How well do first-principles methods describe Dy(IO3)3·2H2O (P-1)?

Volume: calculated: r2SCAN+rVV10 12.25 Å³/atom | measured: 13.26 Å³/atom (293 K, diffraction)